Calculated properties

Crystal; Symmetry; Case; experiment; Functional; Remark; Theoretical electronic band gap [eV]
Ga2TeS; P63mc; sheet, 1 layer; -; HISS+SOC; -; 1.7
tetragonal ZnIn2SnSb4(100) surface; I-42m, no. 121; 16.0 Å thick film; -; HSE; -; 0.8
tetragonal K4InBr5; I4/m, no. 87; -; -; HSE12s; -; 3.7
LiTlHgTe2; C2/m; (001) surface, 9.1 Å film; -; HISS; -; 2.1
MoIr2; Cmcm; (010) surface, 14.3 Å film; -; r2SCAN+rVV10+SOC; -; 0.0
monoclinic BAl4PSb2As2; Pm, no. 6; -; -; HSE; -; 0.5
CaMgMo2O8; P422; -; -; r²SCAN; -; 3.0
tetragonal LaIrSbO(100) surface; P4/nmm, no. 129; 6.3 Å thick film; -; HSEsol+SOC; -; 0.0
monoclinic BaPt2GeBi; P21/m, no. 11; -; -; HSE; -; 0.0
monoclinic Sc3AsTe(010) surface; P21/m, no. 11; 5.9 Å thick film; -; HSE; -; 0.0
tetragonal LaZnSi(100) surface; I-4m2, no. 119; 4.2 Å thick film; -; DFT-LDA; doubtful: the gap is so narrow that the bands may be crossed or inverted; 0.0
orthorhombic MnSeO4; Cmcm, no. 63; -; -; GGA-PBEsol; -; 0.2
tetragonal Ag2LiPO4; I-4, no. 82; -; -; GGA-PBEsol; -; 1.0
trigonal HgGeSe(11-20) surface; P3m1, no. 156; 5.9 Å thick film; -; WC; -; 0.4
tetragonal In2Al3As3Sb2; I-4m2, no. 119; -; -; MGGAC; -; 1.9
rhombohedral W4C3; R-3m, no. 166; -; -; HSE; -; 0.0
tetragonal Ti3Mo2Pt; P4/mmm, no. 123; -; -; HSE; -; 0.0
monoclinic OsSbTe(110) surface; P21/c, no. 14; 8.9 Å thick film; -; HSE03; -; 0.0
K2NiF4; I4/mmm; -; -; GGA-PBEsol; not the ground state; 0.5
rhombohedral Ca2LaBiO6(11-20) surface; R-3, no. 148; 9.0 Å thick film; -; HISS+SOC; -; 3.7
LaNi2SnP; -; (100) film, about 11 Å thick (on the ordered crystal's own axes); -; r²SCAN; -; 0.0
monoclinic LaTl5S4(110) surface; C2/m, no. 12; 8.1 Å thick film; -; r²SCAN; -; 1.8
monoclinic GdScO3(001) surface; P21/m, no. 11; 12.0 Å thick film; -; HSE; -; 4.8
monoclinic YInI6; C2, no. 5; ultrathin sheet, 1-layer; -; HISS; -; 3.1
monoclinic Ca5Pt2; C2/c, no. 15; -; -; GGA-PBEsol; -; 0.0
Mn2FeAl3; P4/mmm; (101) surface, 8.1 Å film; -; r²SCAN; doubtful; 0.0
monoclinic ZnCd5Se3Te2S; Pm, no. 6; -; -; GGA-PBEsol; -; 0.3
Mn3Sn2; -; (10-11) film, about 9 Å thick, with Si for the outermost Sn; -; r²SCAN; -; 0.0
tetragonal FeCo4Al5(110) surface; P4/mmm, no. 123; 4.0 Å thick film; -; PBEsol+SOC; -; 0.0
tetragonal Sr2PdAg3Ga4; P-4m2, no. 115; -; -; MS0; -; 0.0
Sc5HfZn6; -; slab cut parallel to the (010) plane, roughly 14 Å in thickness, a {110} face of the cubic parent, outermost scandium substituted with lutetium; -; HSEsol; -; 0.0
tetragonal CeRh2B2C(100) surface; I4/mmm, no. 139; 5.7 Å thick film; bulk CeRh2B2C (I4/mmm): band gap = 0 eV (a metal, no gap); r²SCAN; -; 0.0